DFT results

TaNbVO6 (Cm), spins up-up-down by hybrid DFT (HSE06) => net moment 0.11 μB/atom
FeSeO4 (Cmcm) by HISS (remark: not the ground state; doubtful: it relaxed to a cell whose proportions differ from the given one's by over 8%) => net moment 0.67 μB/atom
UIr2Ge2 (I4/mmm), under biaxial strain of +2% in the (001) plane by hybrid DFT (HSE06) (remark: not the ground state) => net moment 0.61 μB/atom
RuCuF6 (P-31c), on the lattice of RuAgF6 by DFT (PBEsol) => net moment 0.38 μB/atom
Ir2VAl (Fm-3m) by DFT (PBEsol) => net moment 0.48 μB/atom
Fe5B2Si (I4/mcm) by DFT (r2SCAN) => net moment 1.41 μB/atom; vs lab value: net moment 1.13 μB/atom (at 5 K, from the magnetisation in 5 T, on a polycrystal)
Co4AgAl5 (P4/mmm) by HSE03 => net moment 0.32 μB/atom
CsCrP2S7 (C2) by DFT (r2SCAN) => net moment 0.27 μB/atom
CrCoFe6 (I4/mmm) by DFT (PBEsol) (remark: doubtful) => net moment 1.63 μB/atom
Nb2CoAl3 (Cmmm) by mBEEF => net moment 0.27 μB/atom
Mg2GdCu (I4/mmm) by DFT (r2SCAN) => net moment 0.00 μB/atom
V2GeO6 (C2/m), ferromagnetically ordered by DFT (r2SCAN) => net moment 0.22 μB/atom
Ta2MoPd9 (P4/mmm), under biaxial strain of +3.6% in the (001) plane by DFT (PBEsol) (remark: doubtful) => net moment 0.32 μB/atom
MoMnAs (P4/nmm), uniaxial strain ∥ [100]: +3% by EV93 => net moment 0.00 μB/atom
Co3Pt5 (Cmmm), antiferromagnetic order between adjacent (100) planes by DFT (r2SCAN) => net moment 0.00 μB/atom
Ti2Fe2Rh2SiAl (P-4m2), on the lattice of Ti2Fe2Rh2GaAl by DFT (r2SCAN) => net moment 0.12 μB/atom